Benchmark for Tm4Zn5Ge6 (Cmc21)

Volume: calculated: r²SCAN 19.21 Å³/atom | lab: 19.42 Å³/atom (diffraction)